Computed values

Compound & Space group & System & Theory & Remark & Result & experiment \\
\hline
GaIrLiTa & F-43m, No. 216 & - & r²SCAN+rVV10 & - & calculated least direct gap 1.74 eV & - \\
NiO3Te & Pnma, No. 62 & - & r²SCAN+U & - & magnetic moment 0.00 μB per atom & - \\
Hf2BeGe3Se & P4/nmm & - & r²SCAN & - & mean surface energy of the equilibrium shape 0.66 J/m²; share of the equilibrium shape on its main form of face 63 %; flatness of the equilibrium shape 3.65; elongation of the equilibrium shape 1; sphericity of the equilibrium shape 0.71; formation energy of a 5 nm particle -0.535 eV per atom & - \\
BiNaS2 & Fd-3m, No. 227 & - & a fit to the RPA's screening (on r²SCAN's bands) & - & inverse range of the screening 1.19 Å⁻¹ & - \\
ClCu6O8Y & Fm-3m, No. 225 & - & r²SCAN & - & largest atomic moment 0.53 μB; magnetisation 0.12 T; size of the spin polarisation at Fermi level 97 %; lead of parallel spins over the best other order -6 meV per magnetic atom & - \\
In2Se3 & R3m & - & r²SCAN & - & formation energy -0.69 eV per atom & formation enthalpy -275.8 kJ/mol (recommended value from an assessment of experiments) \\
Ho2ScOsB8 & Pmc21 & - & r²SCAN & - & shear modulus 180 GPa; Young's modulus 419 GPa & - \\
GeO4W & P2_13, No. 198 & - & HSE & - & calculated band gap 5.11 eV & - \\
Ir3Sc4Tl2 & Cmmm, No. 65 & - & r²SCAN & - & volume 19.4 Å³ per atom & - \\
LiCd2AlTe4 & Pmn21 & - & HSE06+D3 & - & magnetic moment 0.00 μB per atom & - \\
BaScSi3(21-30) surface & P6/mmm, No. 191 & - & r²SCAN+rVV10 & perhaps lowered by a distortion & surface energy 0.78 J/m² & - \\
ordered GeTe0.5Se1.5 & Cmm2, No. 35 & - & HSE & - & calculated least direct gap 0.13 eV; calculated band gap with spin-orbit coupling 0.24 eV & - \\
C5Ca3Mn2N10 & C2/m, No. 12 & - & r²SCAN+rVV10 & - & density 2.76 g/cm³; energy above competing phases 19 meV/atom; cohesive energy 5.76 eV/atom & - \\
CuTi2O5 & C2/m & - & r²SCAN+U & - & largest atomic moment 0.67 μB; magnetisation 0.00 T; lead of parallel spins over the best other order -8.5 meV per magnetic atom & - \\
Ga15PbSb15Sn & Cm, No. 8 & - & r²SCAN+rVV10 & - & magnetic moment 0.00 μB per atom & - \\
B2Fe2Ga & Cmcm, No. 63 & - & r²SCAN & - & density 6.88 g/cm³; energy above competing phases 60 meV/atom; cohesive energy 5.06 eV/atom; states at Fermi level 0.40 per eV per atom & - \\
Ru2Ta3O10 & P42/mnm & - & r²SCAN & the magnetic order is undecided & largest atomic moment 0.31 μB; magnetisation 0.07 T; size of the spin polarisation at Fermi level 100 %; lead of parallel spins over the best other order 2.1 meV per magnetic atom & - \\
L10 NiPt & P4/mmm & (101) surface, sites: 1 & RPA, on RPBE's structures & - & adsorption energy of O in the RPA 0.61 eV & - \\
BCa2GaO5 & Ima2, No. 46 & - & HSE & - & calculated band gap 4.88 eV & - \\
N4Sc3Ti(201) surface & Cmmm, No. 65 & - & r²SCAN & - & surface energy 1.35 J/m² & - \\
MoN2Y(112) surface & Pnma, No. 62 & - & r²SCAN & - & work function 3.84 eV & - \\
HfN2Zn & P3m1, No. 156 & - & r²SCAN+rVV10 & - & magnetic moment 0.00 μB per atom & - \\
Na4(BH4)3Br & P2/c & (100) surface & r²SCAN+rVV10 & - & semilocal electron affinity 0.65 eV; semilocal ionisation energy 6.99 eV & - \\
AlBa2NbO6 & R-3m, No. 166 & - & HSE & - & calculated band gap 4.22 eV & - \\